Calculated properties

Q: What does an optimally tuned hybrid with spin-orbit coupling give for orthorhombic Mg3MoN4 in Pmn2_1?
A: The computed VBM–CBM gap is 4.56 eV.

Q: What does r²SCAN give for the (101) facet of tetragonal Nb3Al2 in P4/mbm?
A: The surface energy σ is 2.54 J/m2.

Task: estimate the r²SCAN result for hexagonal LaNbGe3 in P6_3/mmc.
Answer: cell volume per atom 20.8 Å³ per atom

Q: What does r²SCAN give for Mg15Si in P-6m2?
A: The cell volume per atom is 21.8 Å³ per atom.

Q: What does r²SCAN give for hexagonal Nb4Fe3 in P6/mmm?
A: The computed VBM–CBM gap is 0.00 eV.

Q: What does r²SCAN+DMFT at 600 K with a fixed double counting, paramagnetic give for Fe3CoB4 in Pm?
A: The gap in the paramagnetic DMFT spectral function is 0.0 eV, the DMFT local moment μ_loc (instantaneous) is 1.86 μB and the long-lived local magnetic moment (DMFT) is 0.79 μB.

Q: What does r²SCAN give for monoclinic Sr3Al2O6 in C2/m?
A: The bulk modulus B is 37 GPa.

Q: What does HSE06 give for α-Cu3V2O8?
A: The computed VBM–CBM gap is 3.27 eV.
Experimentally, it has a band gap of 2.18 eV (powder, diffuse reflectance).

Q: What does r²SCAN give for the (100) facet of B1 ScS?
A: The surface energy σ is 0.59 J/m2.

Task: estimate the r²SCAN result for tetragonal Ti8Sb in I4/mmm.
Answer: magnetic moment per atom 0.00 μB/atom

Task: estimate the r²SCAN+rVV10 result for orthorhombic Ca2OI2 in Ibam.
Answer: magnetic moment per atom 0.00 μB/atom

Q: What does derived from diffusion Monte Carlo on cohesion (with LDA's fixed nodes) and from the RPA on formation and cohesion (on r²SCAN's orbitals) give for fluorite-type BaF2?
A: The RPA underestimation of the cohesive energy is 0.20 eV atom⁻¹.

Q: What does r²SCAN+U give for Mg2MnTa2O8 in C2/c?
A: The largest atomic magnetic moment is 4.22 μB, the volume magnetization μ_0M is 0.00 T and the energy change from FM to the most stable non-FM ordering is -4 meV per magnetic atom.

Q: What does r²SCAN give for the (20-3) facet of monoclinic Sm3Co2Ge4 in C2/m?
A: The work function is 3.45 eV.

Task: estimate the PBEsol result for Lu2Co2Cl in P63/mmc.
Answer: cell volume per atom 19.0 Å³ per atom

Task: estimate the r²SCAN+rVV10 result for the (105) surface of Mg5Se4S in Immm.
Answer: ionization potential 5.65 eV

Q: What does r²SCAN+U give for orthorhombic LiTiVO4 in Imma?
A: The bulk modulus B is 130 GPa.

Task: estimate the r²SCAN+DMFT at 600 K with a fixed double counting, paramagnetic result for TiPdGe in Pnma.
Answer: gap in the paramagnetic DMFT spectral function 0.0 eV, DMFT local moment μ_loc (instantaneous) 1.589 μB and long-lived local magnetic moment (DMFT) 0.09 μB

Task: estimate the HSE06 fit to orders result for murdochite-type Ni6MnO8 (transition: Curie).
Answer: Weiss temperature θ from exchange constants fitted to HSE06 spin-configuration energies -321 K

Q: What does the RPA on formation and cohesion (on r²SCAN's orbitals) give for NiAs-type CuSn?
A: The RPA cohesive energy is 3.34 eV atom⁻¹.

Q: What does r²SCAN give for monoclinic SrAl2O4 in C2?
A: The cell volume per atom is 13.8 Å³ per atom.
Measurements on SrAl2O4 (P21) find a volume of 13.71 Å³/atom (diffraction).

Q: What does r²SCAN, at 300 K with vibrations give for GaAl7O12 in R-3?
A: The equilibrium volume at 300 K (r2SCAN + phonons) is 8.74 Å³ per atom.

Task: estimate the r²SCAN+U+rVV10 result for orthorhombic ScVO3 in Ibca.
Answer: shear modulus of elasticity 87 GPa and Young's modulus E 228 GPa

Q: What does r²SCAN+rVV10 give for trigonal BaCa2As2 in P-3m1?
A: The computed VBM–CBM gap is 1.71 eV.

Q: What does r²SCAN give for tetragonal TiAl2Si in I4/mmm?
A: The magnetic moment per atom is 0.00 μB/atom.

Task: estimate the r²SCAN+U result for cryolite-type Na3CuF6.
Answer: shear modulus of elasticity 28 GPa and Young's modulus E 72 GPa

Task: estimate the r²SCAN+U result for K2V3O8 fresnoite.
Answer: shear modulus of elasticity 19 GPa and Young's modulus E 50 GPa

Task: estimate the r²SCAN+rVV10 result for the (100) surface of alpha-SnS in Pnma.
Answer: surface energy σ 0.27 J/m2

Q: What does r²SCAN give for monoclinic LiAgF4 in C2/c?
A: The cell volume per atom is 12.0 Å³ per atom.

Q: What does r²SCAN give for monoclinic Si2C6H18S in C2/c?
A: The bulk modulus B is 4 GPa.

Q: What does r²SCAN give for monoclinic KC3O5N4H in P2_1/c?
A: The shear modulus of elasticity is 7 GPa and the Young's modulus E is 20 GPa.

Q: What does r²SCAN+rVV10 give for CuIn3P2Te2 in P-4m2?
A: The magnetic moment per atom is 0.00 μB/atom.